Simulation summary

hexagonal tungsten trioxide [No. 191], -1.6% uniaxial strain along [0001] by PET-OMAD-S (machine-learned potential) -> volume 15 Å³/atom [experiment: unstrained WO3 (P6/mmm): volume = 14.99 Å³/atom (diffraction)]